[Tersoff (force field)] SiGe [R-3m, rhombohedral], -0.5% isotropic strain within the (0001) plane: atomic volume = 21 Å3/atom
[MACE-MPA-0 (machine-learned potential)] CdZnS2 (cadmium zinc sulfide) [P-4m2, tetragonal]: atomic volume = 23 Å3/atom
[PET-OMat-S (machine-learned potential)] Li2NiHfS4 (lithium nickel hafnium sulfide) [P2/m, monoclinic]: atomic volume = 17 Å3/atom
[r2SCAN+D4] trigonal Te: atomic volume = 35 Å3/atom [experimental value: volume = 33.77 Å³/atom (diffraction)]
[optB88-vdW] Ge4S2SeTe [Pm, monoclinic]: atomic volume = 25 Å3/atom
[DFT (LDA)] WMoN2 (tungsten molybdenum nitride) [P3m1, trigonal], -1.5% isotropic strain within the (10-10) plane: atomic volume = 11 Å3/atom
[DFT (PBE)] Y3NbO7 (yttrium niobium oxide) [Cmcm, orthorhombic]: atomic volume = 13 Å3/atom
[DFT (PBE)] Sc3Ni9Ga4 intermetallic [Pm-3m, cubic]: atomic volume = 13 Å3/atom
[SevenNet-l3i5 (machine-learned potential)] Ti8C5 (titanium carbide) [R-3m, rhombohedral]: atomic volume = 12 Å3/atom
[DFT (r2SCAN)] GeBi2S2Te2 [I-4m2, tetragonal]: atomic volume = 30 Å3/atom
[PET-MAD-S 1.6 (machine-learned potential)] 10H-ZnS [P63mc], -0.8% biaxial strain in the (10-10) plane: atomic volume = 19 Å3/atom [experimental value: unstrained ZnS (10-layer polytype, P63mc): volume = 19.76 Å³/atom (diffraction)]
[PET-OMat-S (machine-learned potential)] MnFeGa4O8 [F-43m] (remark: not the ground state): atomic volume = 11 Å3/atom